DFT results

According to DFT (PBEsol), a neutral arsenic antisite on the phosphorus site in As2GaIn2P (P3m1) (24-atom cell) has a mean outward relaxation of the nearest neighbours around the defect of 0.058 Å and a maximum displacement of a host atom from its unrelaxed position of 0.065 Å. At the DFT (PBEsol) level, NiPtSi2 (Pmn21) (remark: doubtful: it includes the strain energy of another functional's geometry) shows a formation energy of -0.63 eV per atom. According to DFT (PBE), the (110) face of AgLiTe (F-43m) (9.2 Å film) (remark: doubtful: it includes the strain energy of another functional's geometry) has a γ_surf of 0.21 J/m^2. At the DFT (PBEsol) level, Co3Ge2Ni (Pm) shows a density of states within about 0.4 eV of the Fermi energy of 0.941 states/eV per atom, a spin polarization near the Fermi level of -24.36 % and a highest spin magnetic moment among all atomic sites of 0.655 μ_B. At the DFT (PBE) level, hafnium on the tin site in zinc hexafluorostannate (ZnSnF6) (Pm) (1 in 4) shows a calculated maximum bandgap in the neighbourhood of the Fermi energy of 2.095 eV and a calculated energy gap between occupied and unoccupied states of 2.095 eV. At the DFT (PBE) level, CsLaTe3Zn (Cmcm) shows a cell length a of 4.600 Å, a cell length b of 17.27 Å and a c of 12.24 Å. When it is measured, a = 4.536, b = 16.62, c = 12.085 Å (153 K, diffraction, on the paper's own axes). According to DFT-LDA, the (010) face of LiNaO4Ti2 (C2/m) (4.4 Å film) (remark: doubtful: it includes the strain energy of another functional's geometry) has a γ_surf of 1.75 J/m^2. At the r2SCAN+rVV10 level, a neutral gallium antisite on the selenium site (site 5 of 6) in a sheet of GaIn5Se6 (36-atom cell) shows a net μ_spin per cell of 1 μ_B and a highest spin magnetic moment among all atomic sites of 0.122 μ_B. According to DFT (r2SCAN), Br substituting for Se in ScSe (I4/mmm) (under -1.6% of biaxial strain in the (001) plane, 1 in 16) (remark: doubtful: it includes the strain energy of another functional's geometry) has a substitution energy of 1.70 eV. At the DFT-LDA level, a sheet of MoVS4 (Pmma) (2 layers) shows a density of states within about 0.2 eV of the Fermi energy of 0.509 states/eV per atom. At the DFT (PBE) level, a neutral P vacancy (site 5 of 6) in Ga5AlP6 (P3m1) (48-atom cell, from the pure elements) (remark: doubtful) shows an energy of formation of 3.08 eV. At the TPSS level, the (11-20) face of MgO2Zn (R-3m) (8.9 Å film) shows an ionization potential of 4.66 eV. At the DFT (PBEsol) level, a thin (11-20)-oriented layer of AlBN2 (about 7 Å thick (on the ordered crystal's own axes), with Sc for the outermost Al) shows an electron affinity (EA) of 1.33 eV. At the rev-vdW-DF2 level, a 2D sheet of GeSb2SeTe3 (R3m) (1 layer) shows an average nearest-neighbour interatomic distance of 2.925 Å, a separation of the outermost nuclei along the surface normal of 10.87 Å and a cell length a of 4.183 Å. According to r2SCAN+rVV10, the (100) face of MnP-type nickel monosilicide (Pnma) (7.7 Å film) has a work function Φ of 4.96 eV. As measured, NiSi (Pnma) has a work function of 4.82 eV. At the DFT (PBEsol) level, a neutral oxygen interstitial in MgO4Zn3 (P3m1) (32-atom cell, from the pure elements) shows an energy of formation of 1.51 eV.